compound	space group	theory	result	expt.
ordered Ga0.25Al0.75N	P-4m2	PBEsol	theoretical largest eigenvalue gap in the neighborhood of the Fermi level 3.135 eV; theoretical energy gap between occupied and unoccupied states 3.135 eV	Ga0.25Al0.75N (alloy, wurtzite, P63mc): band gap 5.25 eV (film, 300 K, deep-UV photoluminescence)
BaCaAuO2Cl	P2/m	PBEsol	mh* (harmonic average over directions) 2.681 mₑ; Voigt–Reuss–Hill shear modulus 18.25 GPa; Young's modulus E in the Hill approximation 48.78 GPa; highest zone-center phonon frequency of the computed cell 602.4 1/cm; ΔE_mix vs. R-3m Ba2AuO2Cl and R-3m Ca2AuO2Cl 32.41 meV/atom; νH 0.336	-